Simulation summary

ordered Sn$_{0.0625}$Ge$_{0.3125}$Si$_{0.625}$ (space group P1, No. 1) / PBE0 / calculated band gap 1.8 eV
cubic strontium disilicide, (001) surface, 9.7-Å-thick slab / PET-OMat-S (machine-learned potential) / specific surface energy 0.7 J/m2
hafnium trisulfide (space group P2$_{1}$/m, No. 11), nanosheet, 2-layer stack / r2SCAN+D3(BJ) / calculated min. direct gap 1.481 eV [measured: HfS3 (monoclinic ZrSe3-type, P21/m): smallest direct gap = 2.3 eV (nanostructure, UV-vis-NIR absorption)]
MnVO4 (space group P21/c) / MACE-MPA-0 (machine-learned potential) / softest optical mode frequency at q = 0 (negative if unstable) -189.1 cm-1
Y$_{2}$Sc$_{5}$InN$_{8}$ (space group C222, No. 21), Ti on the Sc site (Ti$_\text{Sc}$) (site 2 of 4), x_Ti = 10% / r²SCAN / lattice constant a 6.546 Å / b-axis lattice constant 9.179 Å / c 6.552 Å / average distance from the dopant site to its 6 nearest neighbors 2.202 Å / atomic volume change ΔΩ/Ω$_{0}$ -1.292 %
GeCSn$_{14}$ (space group F$\bar{4}$3m, No. 216) / GFN1-xTB (tight binding) / max. Γ phonon freq. (computed cell) 464.7 cm-1 / alloy formation enthalpy from the P$\bar{4}$3m parent compounds GeSn$_{7}$ and CSn$_{7}$ 1.809 meV per atom
molybdenum disulfide, P on the S site (P$_\text{S}$) in a sheet, x_P = 7.14% / PBE / workfunction 5.9 eV
SrCaSn (space group Pnma, No. 62), (010) surface, 5.1-Å-thick slab / PBEsol / specific surface energy 0.6 J/m2
GeSi$_{2}$N$_{4}$ (space group I$\bar{4}$2d, No. 122), neutral Si vacancy (V$_\text{Si}$), cell size N$_{atoms}$ = 28 / LDA / total spin magnetic moment of the cell 4 Bohr magnetons / max. atomic spin moment m$_{s}$ 0.712 Bohr magnetons
TaNbPdS$_{6}$, nanosheet / PBE / D(E) averaged from about 0.4 eV below to about 0.4 eV above E$_{F}$ 0.156 states/eV per atom / ΔE$_{mix}$ vs. isostructural 2D Ta$_{2}$PdS$_{6}$ and 2D Nb$_{2}$PdS$_{6}$ -0.016 meV per atom
SnCO4 (space group I-4), (100) surface, 4.8 Å film / PBE+D3 / calculated min. direct gap 2.021 eV
cubic strontium titanate (space group Pm$\bar{3}$m, No. 221), Ta on the Ti site (Ta$_\text{Ti}$), 1/8 substitution / AM05 (remark: doubtful: it includes the strain energy of another functional's geometry) / substitution energy 0.7 eV
In$_{2}$GaAlO$_{6}$ (space group R3, No. 146), neutral In vacancy (V$_\text{In}$) (site 1 of 2), cell size N$_{atoms}$ = 40 / PBE+D3 / total spin magnetic moment of the cell 3 Bohr magnetons / max. atomic spin moment m$_{s}$ 0.448 Bohr magnetons
low cristobalite (silica), (001) surface, 10.6-Å-thick slab / PBEsol / conduction band minimum below the vacuum level 4.4 eV [measured: SiO2 (amorphous): electron affinity = 0.9 eV (300 K, approximate)]
FePd (space group P63/mmc), (10-10) surface, 9.3 Å film / LDA (remark: doubtful: it includes the strain energy of another functional's geometry) / specific surface energy 2.0 J/m2
CeZrO$_{2}$S$_{2}$ (space group R3m, No. 160) / SevenNet-l3i5+D3(BJ) (machine-learned potential) / arithmetic mean of the Voigt and Reuss shear moduli 16.76 GPa / polycrystalline Young's modulus (Hill) 44.91 GPa / elastic stiffness coefficient c$_{11}$ 118.8 GPa / elastic stiffness coefficient c$_{12}$ 33.12 GPa / elastic stiffness coefficient c$_{13}$ 25.85 GPa / elastic stiffness coefficient c$_{33}$ 50.49 GPa
YIn$_{3}$O$_{6}$ (space group Pc, No. 7) / PBE0 / calculated band gap 4.1 eV
CoNiGeSi (space group P4mm, No. 99), (110) surface, 4.4-Å-thick slab / optB88-vdW / workfunction 4.8 eV
Au2O3 (space group Fdd2), (010) surface, 12.8 Å film / PBEsol / ionization energy 6.6 eV
SnSb2Se2Te2 (space group R3m), sheet, 2 layers / LDA (remark: doubtful) / workfunction 4.4 eV
Rh$_{3}$Co$_{7}$Ru$_{2}$ (space group P321, No. 150) / SevenNet-0 (machine-learned potential) / arithmetic mean of the Voigt and Reuss shear moduli 49.76 GPa / polycrystalline Young's modulus (Hill) 139.6 GPa / max. Γ phonon freq. (computed cell) 253.4 cm-1 / alloy formation enthalpy from the P$\bar{6}$m2 parent compounds RhCo$_{3}$ and RhRu$_{3}$ 58.05 meV per atom / ν$_{H}$ 0.403 / longitudinal wave velocity of the polycrystalline aggregate 5.432 km/s
willemite-II silicon nitride / HSE06 / calculated maximum bandgap in the neighbourhood of the Fermi energy 5.469 eV / calculated E$_{gap}$ (HOMO-LUMO) 5.469 eV [measured: Si3N4 (amorphous): band gap = 5.0 eV (298 K)]
CdZn$_{2}$S$_{3}$ (space group P3m1, No. 156), Sb on the Cd site (Sb$_\text{Cd}$), 1/4 substitution / r²SCAN / lattice constant a 3.879 Å / c 9.999 Å / average distance from the dopant site to its 4 nearest neighbors 2.698 Å / atomic volume change ΔΩ/Ω$_{0}$ 1.232 %
cubic tantalum carbide, (110) surface, 7.9-Å-thick slab / RPBE / D(E) averaged from about 0.2 eV below to about 0.2 eV above E$_{F}$ 0.425 states/eV per atom